Task: estimate the DFT-PBEsol result for a freestanding sheet of tin telluride (+1.5% uniaxial strain in its plane, at right angles to a shortest lattice vector) (remark: doubtful: the k-points may have missed a band edge, or a crossing of bands).
Answer: electron affinity 3.52 eV

Q: What does HSE06@PBE give for ordered Na₀.₅Li₀.₅S [No. 156]?
A: The calculated smallest direct gap is 2.256 eV.

Task: estimate the DFT-PBEsol result for Ni₃Pd [No. 65] (remark: without LO-TO splitting).
Answer: highest zone-center phonon frequency 301 cm-1

Q: What does PBE+D3(BJ) give for lanthanum pentaphosphide [No. 11] (+1.5% biaxial strain in the (001) plane) (remark: doubtful: this method may have relaxed the cell to another structure than the given one)?
A: The calculated band gap is 0.00 eV.

Q: What does RPBE give for hexagonal zinc selenide?
A: The volume is 24.4 Å³/atom.
Experiment gives it a volume of 22.39 Å³/atom (diffraction).

Task: estimate the PBE+rVV10L result for Fe₂TiZrH₂ [No. 38].
Answer: density of states within about 0.2 eV of the Fermi level 0.764 states/eV per atom, spin polarisation near the Fermi level -17.67 % and largest spin moment on one atom 0.394 μB

Q: What does DFT-PBE give for tin carbide [No. 186]?
A: The calculated smallest direct gap is 0.720 eV.

Q: What does DFT (LDA) give for MnTiCa₂O₆ [No. 123] (at 8 GPa) (remark: not the ground state)?
A: The net magnetic moment is 0.30 μB/atom.

Task: estimate the revTPSS result for TiPbBa₂O₆ [No. 25] (-3.6% uniaxial strain along [100], other dimensions held).
Answer: mean electron effective mass 0.27 m_e

Q: What does PBE+D3 give for a freestanding sheet of bismuth telluride (+2% biaxial strain in its plane)?
A: The electron affinity is 4.75 eV.

Task: estimate the DFT-PBEsol result for WTa₄C₅ [No. 166] (remark: doubtful: it includes the strain energy of another functional's geometry).
Answer: formation energy -0.53 eV/atom

Task: estimate the MACE-MPA-0 (machine-learned potential) result for ZrNbSr₂O₆ [No. 123].
Answer: formation energy -3.11 eV/atom